DFT results

crystal & symmetry & case & experiment & method & remark & result \\
\hline
CrC2 & P6422 & - & - & DFT (PBEsol) & without LO-TO splitting & highest zone-center phonon 734 cm-1 \\
monoclinic barium calcium tungstate & C2/m & - & Ba2CaWO6 (I4/m): volume = 14.81 Å³/atom (diffraction) & r2SCAN meta-GGA & - & volume 15 Å³/atom \\
antiperovskite Mg$_{3}$NAs & - & 5 GPa & - & HSE06 hybrid DFT & - & theoretical band gap 2.3 eV \\
β-gallium selenide & P6$_{3}$/mmc & 0.5 GPa & GaSe (P63/mmc) at ambient pressure: smallest direct gap = 1.97 eV (powder, diffuse reflectance) & r2SCAN+D3(BJ) & - & theoretical smallest direct gap 1.454 eV \\
tetragonal Ag$_{3}$Au & I4/mmm & biaxially strained by -2% in the (001) plane & - & EAM (force field) & - & energy relative to the unstrained cell 4.458 meV/atom; mean in-plane stress, positive in tension -2.254 GPa \\
RbMgTlF4 & I4mm & -1.2% biaxial strain in the (001) plane & - & DFT-LDA & - & volume 15 Å³/atom \\
tetragonal Pd$_{4}$Li$_{4}$Ge & I4/mmm & - & - & r2SCAN meta-GGA & - & theoretical band gap 0.0 eV \\
monoclinic NbVAs$_{2}$P$_{2}$ & Cm & - & - & PBEsol+DMFT & - & largest lasting moment of a d shell in the paramagnet 0.081 μB; largest instantaneous moment of a d shell 1.818 μB; mass enhancement of the quasiparticles 1.122 \\